Q: What does PET-OMAD-S (machine-learned potential) give for Pb₃GeSn₂ in Imm2, No. 44 (under +3% shear between [100] and [010])?
A: The strain energy per atom is 0.881 meV per atom and the shearing stress (τ) is 0.263 GPa.

Task: estimate the r2SCAN+D3(BJ) result for β-CuCl (uniaxial ε_[11̄00] = +1.6%, ε⊥ = 0).
Answer: calculated Eg (direct) 1.018 eV
Measurements on unstrained CuCl (F-43m) find a band gap of 3.3 eV (approximate).

Q: What does PET-OMat-S (machine-learned potential) give for Fe₃CoPdNi₇ in Pmm2, No. 25 (biaxially strained by +0.75% in the (001) plane)?
A: The strain energy per atom is 0.779 meV per atom and the avg. in-plane stress (+ = tension) is 1.436 GPa.

Task: estimate the GW (G0W0@PBEsol) result for MgB₂C₂ in P3̄m1, No. 164.
Answer: calculated Eg (direct) 3.743 eV

Q: What does PBE give for Sc₄InN₅ in C2/m, No. 12 (-2% uniaxial strain parallel to [100])?
A: The strain energy per atom is 5.150 meV per atom and the longitudinal stress in uniaxial tension (+) or compression (−) is -6.955 GPa.

Task: estimate the r2SCAN result for HgPbO3 in R32.
Answer: volume per atom 14.6 Å³/atom

Task: estimate the PBEsol result for CsCl-type TlI in Pm-3m.
Answer: average ε∞ 7.703, long-wavelength index of refraction (isotropic average) 2.776 and birefringence (ne − no) 0.000
In the lab, it shows a refractive index of 2.78 (cubic, at 589 nm). In the lab, TlI (Cmcm) shows an electronic permittivity of 7.7 (square of refractive index, labelled sodium D line).

Task: estimate the PET-OMat-S (machine-learned potential) result for MoNi2Al in Fm-3m.
Answer: minimum optical phonon frequency ω_min at the Γ point (imaginary modes negative) 122.9 cm^-1

Q: What does PBEsol give for HfNb₃N₄ in Pmm2, No. 25 (biaxially strained by +0.75% in the (010) plane)?
A: The longest N–neighbour distance in the first coordination sphere is 2.233 angstrom and the out-of-plane strain ε⊥ for the (010) orientation is -0.411 %.

Task: estimate the r2SCAN result for In₂GaAlSb₄ in P4̄m2, No. 115 (+1% uniaxial strain parallel to [001]).
Answer: strain energy per atom 0.521 meV per atom and longitudinal stress in uniaxial tension (+) or compression (−) 0.528 GPa

Task: estimate the PBEsol result for GaAl₅As₆ in Pm, No. 6.
Answer: mean bond length between the As site and its 4 nearest neighbours 2.459 angstrom

Task: estimate the PET-OMat-S (machine-learned potential) result for MoW in Pm3̄m, No. 221 (cell parameters taken from NbW).
Answer: polycrystalline longitudinal sound velocity 5.095 km/s, transverse sound velocity vt of the polycrystalline aggregate 2.829 km/s and ΘD (elastic) 363.9 K

Q: What does PBE give for SnZrGe2Si2N8 in Pm?
A: The lattice parameter a is 8.267 angstrom, the b lattice parameter is 3.149 angstrom, the lattice parameter c is 8.305 angstrom, the mass density is 4.628 g/cm^3, the ⟨dNN⟩ is 1.830 angstrom and the β angle of the conventional unit cell is 119.7 degrees.

Task: estimate the HSE06@PBE result for NaNbO3 in R3m (+6.75% shear strain between [1-100] and [11-20]) (remark: doubtful: the cells may differ in a second way, such as a distortion that only some of them made, so their differences needn't come from the stated change).
Answer: calculated Eg (direct) 4.799 eV
When unstrained NaNbO3 (Pbcm) is measured, the smallest direct gap is 4.45 eV (295 K, spectroscopic ellipsometry).

Q: What does r2SCAN give for TlGaSeTe in Fmmm, No. 69?
A: The calculated Eg (direct) is 0.627 eV.

Task: estimate the PBE result for WZrS3Se in P3m1 (remark: doubtful: it includes the strain energy of another functional's geometry).
Answer: formation energy -0.95 eV/atom